Crystal & Symmetry & experiment & Functional & Volume [Å³/atom] \\
\hline
RbPrSe2 & R-3m & volume 32.34 Å³/atom (153 K, diffraction) & PBEsol & 31.5 \\